Simulation summary

Task: estimate the DFT (PBE) result for Th₃Si₂ [P4/mbm].
Answer: mean atomic volume 25.6 Å³ per atom
As measured, it has a volume of 25.50 Å³/atom (diffraction).

Task: estimate the DD-RSH-CAM with spin-orbit coupling result for rhombohedral perovskite CsGeBr₃ (geometry from r2SCAN plus rVV10 nonlocal correlation).
Answer: calculated direct gap Eg^dir 1.98 eV

Task: estimate the B3LYP result for orthorhombic ZnSb [Pbca].
Answer: bulk modulus K 43 GPa
In experiments on ZnSb (Pbca), the bulk modulus is 54.75 GPa (single crystal, 300 K, Hill average of ultrasonic elastic constants).

Task: estimate the r2SCANh result for B2 CsBr (geometry from r2SCAN plus rVV10 nonlocal correlation).
Answer: calculated VBM–CBM gap 5.99 eV
In the lab, CsBr (Pm-3m) shows a band gap of 7.3 eV (CsCl type, mostly low-temperature values).

Task: estimate the r2SCAN0 result for Cs₂Ag₂TiS₄ [P4₂/mcm].
Answer: cell length a 6.081 angstrom and unit-cell edge length c 13.741 angstrom
Experimentally, Cs2Ag2TiS4 (P42/mcm) has a = 6.024, c = 13.566 Å (153 K, diffraction).

Q: What does rev-vdW-DF2 give for cubic perovskite KMnF3 [Pm-3m]?
A: The spin moment per Mn atom is 4.11 μ_B.
Measurements on KMnF3 (Pm-3m) find an ordered moment of 5.1 μB (perovskite, for Mn, neutron diffraction).

Task: estimate the r2SCAN+D4 result for CeSn₃ [Pm3̄m].
Answer: cell length a 4.701 angstrom
Experiment gives CeSn3 (Pm-3m) a = 4.71 Å (L1_2).

Q: What does RPBE give for rutile MgF2 [P42/mnm] (remark: the highest of several in any direction)?
A: The wavenumber of the LO mode at the zone centre is 572 cm⁻¹.